Compound; Space group; System; Functional; Theoretical bandgap energy [eV]; measured
cubic Ag₂Se; Pn3̄m, no. 224; -; PBE0@PBE; 3.33; Ag2Se (orthorhombic, P212121): band gap 0.15 eV
rhombohedral HfO₆SnZn₂; R3, no. 146; -; PBEsol; 2.63; -
Fe5Co4Ni; P4/mmm; -; RPBE; 0.00; -
W2PtAl5; P4/mmm; -; PW91; 0.00; -
tetragonal AgI₂Tl; I4/mcm, no. 140; +0.5% biaxial strain in the (001) plane; HSE06@PBE; 1.81; -
BiSbTe₃; -; atomically thin sheet; MS2; 0.88; -
orthorhombic FeNiPdPt; Pmmm, no. 47; +1.5% biaxial strain in the (010) plane, other dimensions held; PBEsol; 0.00; -
orthorhombic Ge₆HfTa₂; C222, no. 21; -3% biaxial strain in the (100) plane, other dimensions held; SCAN; 0.00; -
orthorhombic Co₃Ge₂Ni₂Si₃; Cmmm, no. 65; -; PBE+D3(BJ); 0.00; -
hexagonal BaMnS₃; P6₃/mmc, no. 194; no spin; r2SCAN; 0.00; -
GeS; -; atomically thin sheet, +0.5% biaxial strain in its plane; PBEsol; 1.70; -
HfS₂; -; atomically thin sheet; PBEsol; 1.04; -
rhombohedral AuGaSeTe; R3m, no. 160; +1% biaxial strain in the (0001) plane, other dimensions held; AM05; 0.00; -
monoclinic HfMg₄O₈Zr; C2/m, no. 12; -; LAK; 4.76; -
trigonal Al₄SSeTe₂; P3m1, no. 156; at 4 GPa; HSE06@PBE; 1.19; -
monoclinic GeN₈Si₃Sn₂; Pm, no. 6; -3% biaxial strain in the (001) plane, other dimensions held; PBE0@PBE; 4.10; -
tetragonal CoHfNiSi₂; I4̄m2, no. 119; +3% uniaxial strain along [001], other dimensions held; PBE; 0.00; -
cubic BaTiO3; Pm-3m; +1.5% shear strain between [110] and [001]; revTPSS; 1.76; unstrained BaTiO3 (Pm-3m): band gap 3.41 eV (thermal gap from high-temperature equilibrium conductivity (above 600 C), conductivity minimum vs PO2)
tetragonal HfO₈TiZr₂; I4̄2m, no. 121; +1.5% uniaxial strain along [001], other dimensions held; PBE; 3.38; -
rhombohedral Ga₂SeTe; R3m, no. 160; at 2 GPa; SCAN; 0.31; GaTe0.5Se0.5 (alloy, monoclinic, C2/m): band gap 1.8 eV (nanostructure, photoluminescence)
K3Cl2I; P-6m2; on the lattice of Tl3Cl2I; PBE; 3.37; -
rhombohedral AlLaO₃; -; at 2 GPa; PBE; 3.83; AlLaO3 (perovskite, R-3c) at ambient pressure: band gap 5.6 eV
Pb2ZrSnO6; P4mm; -; GLLB-SC; 4.50; -
AgAuCu3Al5; Cm; -1% biaxial strain in the (100) plane; PBE; 0.00; -